Simulation summary

LiFeS2O8 (C2/m), at 4 GPa
functional: GGA-PBEsol
unit cell dimension a: 7.719 Å
unit-cell edge length b: 5.168 Å
unit cell dimension c: 6.200 Å
theoretical density: 3.423 g/cm3
mean distance to the closest neighbouring atom: 1.552 Å
distance from sulfur to the closest atom in its first coordination shell: 1.435 Å

PdSi (Pmmn), on the lattice of NiSi
functional: GGA-PBEsol
theoretical VBM–CBM gap: 0.00 eV
lab value: unstrained PdSi (B31, Pnma): band gap 0 eV (a metal, no gap)

KLaZrTiO6 (I-4), +3% biaxial strain in the (001) plane, other dimensions held
functional: r²SCAN
theoretical VBM–CBM gap: 2.79 eV

tetragonal Y2CuGa8 (P4/mmm), -0.5% [100] uniaxial strain
functional: r²SCAN
average volume per atom: 18.3 Å³/atom

monoclinic GaAlO3 (Cm)
functional: GW (G₀W₀@PBEsol)
theoretical VBM–CBM gap: 5.11 eV
lab value: GaAlO3 (alloy, R-3c): band gap 6.45 eV (film, XPS energy-loss onset)

trigonal YScInN3 (P3m1)
functional: SevenNet-l3i5 (machine-learned potential)
formation energy: -1.13 eV atom⁻¹

tetragonal ruthenium sesquisilicide (P-4c2)
functional: PET-OMat-S+D3(BJ) (machine-learned potential)
average volume per atom: 13.6 Å³/atom
lab value: volume 13.47 Å³/atom (diffraction)

beta-Mn2V2O7 (C2/m), +3% biaxial strain in the (100) plane
functional: SCAN
magnetization M: 0.91 Bohr magnetons per atom

monoclinic HfPtSe2Te2 (P2/m), 4 GPa
functional: GGA-PBE
electronic density of states near the Fermi level (within about 0.2 eV): 0.289 states/eV per atom

rhombohedral Pb3VMnO8 (R3m)
functional: GGA-PBEsol
remark: doubtful
electron effective mass m*: 0.98 m_e

CsSb2Se4 (P-1)
functional: PBE+D3(BJ)
hole eff. mass (directional harmonic avg.): 0.608 m_e

trigonal AuCu2In3 (P-3m1)
functional: GGA-PBEsol
average volume per atom: 19.4 Å³/atom

indium monosulfide, 2D slab, uniaxial ΔL/L_0 = -1.6% along the in-plane direction orthogonal to a shortest lattice vector
functional: r2SCAN+D4
valence band maximum below the vacuum level: 6.66 eV

β-gallium(II) sulfide
functional: HSE06@PBE
theoretical minimum direct band gap: 2.446 eV
lab value: smallest direct gap 2.92 eV (modulated reflectance at room temperature)

Ge2SiC (P-6m2)
functional: rev-vdW-DF2
average volume per atom: 21.7 Å³/atom

ZrGeO4 (Cmmm)
functional: TASK
hole eff. mass (directional harmonic avg.): 1.901 m_e

fcc copper
functional: CHGNet 0.3.0 (machine-learned potential)
bulk modulus K: 171 GPa
lab value: bulk modulus 137.8 GPa

tetragonal HZO (I4_1/a), +1.6% [001] uniaxial strain
functional: GGA-PBEsol
theoretical minimum direct band gap: 4.334 eV

orthorhombic Li2CoCl4 (Cmmm), +1.6% [100] uniaxial strain
functional: r²SCAN
lowest zone-centre optic mode frequency (negative when imaginary): -256.8 cm^-1

MgPbO2, 2D slab, -3% equibiaxial in-plane strain
functional: PBE0@PBE
remark: doubtful
electron affinity (EA): 0.79 eV

InScZnO4 (R3m)
functional: DFT-LDA
lowest zone-centre optic mode frequency (negative when imaginary): 80.80 cm^-1

orthorhombic PbHg2SeTe2 (Imm2)
functional: PW91
theoretical minimum direct band gap: 0.477 eV

orthorhombic SiGe (Pmm2), (001) plane strained biaxially by +3%
functional: DFT-LDA
lowest zone-centre optic mode frequency (negative when imaginary): 74.93 cm^-1

trigonal HfSiCSn (P3m1)
functional: r²SCAN
average volume per atom: 18.9 Å³/atom

tetragonal Ba2SrHf3O9 (P4/mmm)
functional: RPBE
electron effective mass m*: 0.48 m_e

trigonal CSi5 (P3m1)
functional: DFT-LDA
formation energy: 0.28 eV atom⁻¹

WTiS3Se (P3m1), at 1.5 GPa
functional: rev-vdW-DF2
unit cell dimension a: 3.296 Å
unit cell dimension c: 11.71 Å
theoretical density: 6.132 g/cm3
mean distance to the closest neighbouring atom: 2.436 Å
distance from sulfur to the closest atom in its first coordination shell: 2.400 Å
distance from sulfur to the furthest atom in its first coordination sphere: 2.423 Å

PtZrSSe3, 2D slab, +0.75% equibiaxial in-plane strain
functional: GGA-PBE
remark: doubtful
electron affinity (EA): 4.86 eV

rhombohedral Al4C3 (R-3m), +3% biaxial strain in the (0001) plane
functional: GGA-PBE
theoretical minimum direct band gap: 1.907 eV

L12 Ni3Ge
functional: MACE-MPA-0 (machine-learned potential)
average volume per atom: 11.4 Å³/atom

trigonal MgCd2ZnS4 (P3m1), +2% [1-100] uniaxial strain
functional: r²SCAN
average volume per atom: 23.4 Å³/atom

monoclinic InAl3As2N2 (C2)
functional: PET-OMAD-S+D3(BJ) (machine-learned potential)
remark: without LO-TO splitting
top zone-centre optical mode: 656 cm^-1